monoclinic lithium cobalt manganese oxide Li3CoMnO5 in C2/m
functional: r2SCAN+U
remark: the magnetic order is undecided
magnetic moment: 0.00 μB/atom

hexagonal HoHBr2 in P63/mmc
functional: rev-vdW-DF2
volume: 21.6 Å³/atom

triclinic palladium platinum chloride PdPt2Cl6 in P-1
functional: DFT-HSE06
calculated least direct gap: 2.04 eV

cubic manganese indium oxide Mn2In2O7 in Fd-3m
functional: DFT-r2SCAN
magnetic moment: 0.55 μB/atom

triclinic LiH5TeO6 in P1
functional: r2SCAN+rVV10
density: 3.42 g/cm³
cohesive energy: 3.75 eV/atom

H30Si14C6O25 in P321
functional: r2SCAN+rVV10
formation energy: -1.61 eV/atom

tetragonal zirconium tantalum nitride Zr4Ta2N3 in P4mm
functional: DFT-PBEsol
formation energy: -1.27 eV/atom

CuCl3 in R-3
functional: r2SCAN+rVV10
density: 3.27 g/cm³
energy above competing phases: 56 meV/atom
cohesive energy: 2.61 eV/atom

cubic intermetallic CsPtHg3 in Pm-3m
functional: r2SCAN+rVV10
shear modulus: 17 GPa
Young's modulus: 47 GPa

elpasolite cesium sodium bismuth chloride
functional: an optimally tuned hybrid (PBE-based)
tuned share of exact exchange at short range: 42.0 %
spread of the Wannier function that it's tuned on: 8.50 Å²

rock-salt potassium hydride
functional: DFT-PBE
volume: 23.1 Å³/atom
experiment: volume = 23.15 Å³/atom (diffraction)

CsAuSe3 in C2/c
functional: r2SCAN+rVV10
magnetic moment: 0.00 μB/atom

hexagonal NaBa2NCl2 in P63/mmc
functional: r2SCAN+rVV10
formation energy: -1.79 eV/atom

monoclinic intermetallic ScCoSn in Cm
functional: DFT-r2SCAN
magnetic moment: 0.00 μB/atom

NaSrLaH6 in P3
functional: DFT-r2SCAN
magnetic moment: 0.00 μB/atom

tetragonal LaFeAsN in P4/nmm
functional: DFT-r2SCAN
calculated band gap: 0.00 eV

orthorhombic sodium chromium arsenide NaCrAs in Pnma
functional: r2SCAN+rVV10
formation energy: -0.40 eV/atom

triclinic sodium iron oxide Na5Fe4O8 in P1
functional: r2SCAN+rVV10
formation energy: -1.66 eV/atom

orthorhombic chromium osmium oxide CrOsO4 in Pnc2
functional: r2SCAN+U
volume: 10.3 Å³/atom

TlLaF6 in Pmn21
functional: DFT-r2SCAN
bulk modulus: 94 GPa

CaPtAl in Pnma
functional: DFT-PBE
formation energy: -0.96 eV/atom

rhombohedral potassium magnesium antimonide KMg4Sb3 in R-3m
functional: r2SCAN+rVV10
formation energy: -0.59 eV/atom

orthorhombic zinc beryllium molybdenum nitride Zn2BeMoN4 in Pna21
functional: DFT-HSE06
calculated band gap: 3.42 eV

hexagonal hafnium iridium silicide HfIrSi in P-62m, compare: structure
functional: RPBE
volume in RPBE: 16.14 Å³ per atom
formation energy in RPBE: -1.025 eV per atom

EuW2Si2N in P4/mmm
functional: DFT-r2SCAN
magnetic moment: 1.11 μB/atom

Li3FeF6 in P21/c
functional: r2SCAN+U
density: 3.23 g/cm³
energy above competing phases: 21 meV/atom

NaMn2O3(OH) in Pc
functional: r2SCAN+U+rVV10
density: 4.11 g/cm³
energy above competing phases: 26 meV/atom

cubic intermetallic TmCuAu6 in Fm-3m
functional: DFT-r2SCAN
remark: 4f moments left out
magnetic moment: 0.00 μB/atom

monoclinic sodium hexachlorotitanate(III) in P21/c
functional: DFT-PBE
magnetic moment: 0.10 μB/atom

monoclinic intermetallic K5InSn3 in P21/m
functional: DFT-r2SCAN
volume: 41.2 Å³/atom

Cs2NiPdF6 in P4/mmm, transition: Néel
functional: r2SCAN+U linear response
mean-field Néel temperature by linear response: 755 K
Curie-Weiss temperature by linear response: -495 K
magnon bandwidth by linear response: 281 meV
magnon speed by linear response: 49.4 km/s

CoTi3S6 in R-3
functional: DFT-r2SCAN
formation energy: -1.41 eV/atom